DFT results

With r2SCAN, we obtain for Li5TlS4 in Pmm2 a formation enthalpy of -1.2 eV atom⁻¹.
Calculations on Hf2BSe MAX phase with PBE yield a crystallographic density Dx of 10.89 g/cm3, a ΔE vs. competing phases of -75 meV/atom, a cohesive energy (E_coh) of 6.47 eV atom⁻¹ and a density of states at the Fermi level of 0.44 per eV per atom.
Calculations on cubic Laves phase YCo2 in Fd-3m with r2SCAN yield a crystallographic density Dx of 7.44 g/cm3, a cohesive energy (E_coh) of 4.61 eV atom⁻¹ and a density of states at the Fermi level of 1.054 per eV per atom.
Calculations on PbNi3O6 in R3, No. 146 with r²SCAN+U yield a cell volume per atom of 10 Å³/atom.
Calculations on uranium rhodium germanide (URhGe) in Pnma, No. 62 with r2SCAN yield a formation enthalpy of -0.7 eV atom⁻¹.
Calculations on SrMnN2 in I-42d, No. 122 with r2SCAN yield a cell volume per atom of 14 Å³/atom.
Calculations on PHF2 in Cm with r²SCAN+D4 yield a total magnetic moment per atom of 0.0 μB per atom.
Calculations on La2NiN2 in I4/mmm with r2SCAN yield a cell volume per atom of 17 Å³/atom.
Calculations on CsBiF6 in Fm-3m with r2SCAN yield a cell volume per atom of 31 Å³/atom. When CsBiF6 (R-3) is measured, the volume is 18.78 Å³/atom (diffraction).
Calculations on NiCoSiO4 in Imma, No. 74 with r²SCAN+U yield a formation enthalpy of -2.0 eV atom⁻¹.
With PBEsol, we obtain for NbFeSi in Pnma, No. 62 a total magnetic moment per atom of 0.0 μB per atom.
Calculations on WOs2B6 in P6_3/mmc, No. 194 with PBE yield a total magnetic moment per atom of 0.0 μB per atom.
Calculations on SrIn2 in P6_3/mmc, No. 194 with r2SCAN yield a crystallographic density Dx of 5.90 g/cm3, a ΔE vs. competing phases of -101 meV/atom, a cohesive energy (E_coh) of 2.82 eV atom⁻¹ and a density of states at the Fermi level of 0.11 per eV per atom.
Calculations on PbB2O3F2 in P31m with HSE06 yield a computed minimum direct energy gap of 7.03 eV.
Calculations on CoOs2Be3 in P6_3/mmc, No. 194 with PBE yield a total magnetic moment per atom of 0.0 μB per atom.
Calculations on Mg5O3(TeO3)2 in P1, No. 1 with r²SCAN+rVV10 yield a crystallographic density Dx of 4.13 g/cm3 and a cohesive energy (E_coh) of 4.73 eV atom⁻¹.
Calculations on MoP6 in Cmmm with r2SCAN yield a crystallographic density Dx of 3.70 g/cm3, a cohesive energy (E_coh) of 3.94 eV atom⁻¹ and a density of states at the Fermi level of 0.03 per eV per atom.
Calculations on Ba2MgCl6 in P2_1/c, No. 14 with HSE06 yield a computed minimum direct energy gap of 6.99 eV.
With r2SCAN, we obtain for ScZr2ReCu2 in P-3m1 a crystallographic density Dx of 8.59 g/cm3, a cohesive energy (E_coh) of 5.35 eV atom⁻¹ and a density of states at the Fermi level of 0.76 per eV per atom.
With r2SCAN, we obtain for LuNi4Sn in F-43m, No. 216 a bulk modulus B0 of 159 GPa.
With r2SCAN, we obtain for manganese gallium nitride (Mn3GaN) in Pm-3m, No. 221 a bulk modulus B0 of 106 GPa.
With HSEsol, we obtain for LiCuS in P4/nmm, No. 129 a computed band-gap energy of 2.3 eV. In the lab, LiCuS (phase not stated) shows an optical gap of 2.0 eV (assuming indirect transition, sputtered film, optical transmission and reflection).
Calculations on PrCd2 in Fd-3m, No. 227 with PBE yield a crystallographic density Dx of 7.80 g/cm3, a ΔE vs. competing phases of 39 meV/atom and a density of states at the Fermi level of 0.77 per eV per atom.
Calculations on Li4FeN2 in P-1 with r2SCAN yield a total magnetic moment per atom of 0.0 μB per atom.
Calculations on potassium trichloride (KCl3) in P4/nmm, No. 129 with HSE06 yield a computed minimum direct energy gap of 3.64 eV.
Calculations on NiZrF6 in Fm-3m, No. 225 with r²SCAN+U yield a bulk modulus B0 of 93 GPa.
Calculations on Na2Li2PbO4 in Cmcm, No. 63 with r2SCAN yield a cell volume per atom of 13 Å³/atom.
Calculations on GeSb2Te4 in R3m with r²SCAN+rVV10 yield a formation enthalpy of -0.1 eV atom⁻¹. As measured, GeSb2Te4 (layered tetradymite-like, R-3m) has a formation enthalpy of -79.14 kJ/mol (298 K, silver-saturated, extrapolated from 455-505 K, EMF of galvanic cells).
With r²SCAN+D3, we obtain for Y2NBr3 in C2/m, No. 12 a crystallographic density Dx of 4.67 g/cm3 and a ΔE vs. competing phases of 10 meV/atom.
With r2SCAN, we obtain for Na5Fe2OsO8 in P-1 a formation enthalpy of -1.6 eV atom⁻¹.
With r2SCAN, we obtain for TlRa2TaO6 in Fm-3m, No. 225 a total magnetic moment per atom of 0.0 μB per atom.
With r²SCAN+rVV10, we obtain for U3Sb2As3 in P21/m a cell volume per atom of 25 Å³/atom.